ZrIBr (Pnnm, #58) by HSE06 → theoretical band gap 0.97 eV
Te5S (C2, #5) by HSE06 → theoretical band gap 0.98 eV
TiGeO4 (Cmmm, #65) by HSE06 → theoretical band gap 2.91 eV
Si10C9 (C222, #21) by r2SCAN → theoretical band gap 1.23 eV
GeSi3C4 (I-42m) by DD-r2SCANH with spin-orbit coupling → theoretical band gap 2.66 eV
Ac2O3 (Pnma, #62) by HSE06 → theoretical band gap 3.93 eV
Rb12Th6Se19 (P1, #1) by HSE06 → theoretical band gap 2.93 eV
Sr5CaSn2Se4S4 (Cm, #8) by r2SCAN+rVV10 → theoretical band gap 0.75 eV
GeSi7As6 (C2/m, #12) by r2SCAN → theoretical band gap 0.93 eV
27R-SiC (R3m, #160) by HSE06 → theoretical band gap 2.92 eV; vs lab value: SiC (α, P63mc): band gap 3.03 eV (0 K)
Bi2O3 (C2/c, #15) by r2SCANh → theoretical band gap 3.43 eV; vs lab value: Bi2O3 (α): band gap 2.85 eV (indirect)
AgIn3Sb2Te2 (P-4m2, #115) by HSE06 → theoretical band gap 0.45 eV
CuCoO2 (C2/m) by r2SCAN+U → theoretical band gap 1.35 eV
scheelite-type HfGeO4 by HSE06 → theoretical band gap 6.24 eV
Mg3Ga3N5 (P21/c) by HSE06 → theoretical band gap 2.41 eV
Li2Ti3Pd2AuIn3 (P3m1, #156) by HSEsol → theoretical band gap 0.71 eV
Y3ScO6 (R-3, #148) by HSE06 → theoretical band gap 6.22 eV
TiCoB (Cmcm, #63) by r2SCAN → theoretical band gap 0.00 eV
HgMoAsPSe2 (P3m1, #156), nonmagnetic calculation by r2SCAN+rVV10 → theoretical band gap 0.86 eV
RaCu2O4 (Fmmm, #69) by r2SCAN+U → theoretical band gap 1.26 eV
Ho3AsSeS (C2/m, #12) by r2SCAN+rVV10 (remark: 4f levels left out) → theoretical band gap 0.00 eV
LaAg4Cd7 (I-4, #82) by r2SCAN → theoretical band gap 0.00 eV
BaBiSe3 (P212121) by r2SCANh → theoretical band gap 1.45 eV; vs lab value: band gap 0.9 eV (orthorhombic BaBiSe3 type, powder, 300 K, diffuse reflectance)
Mg2TiO3 (P63/mmc, #194) by HSE06 → theoretical band gap 1.90 eV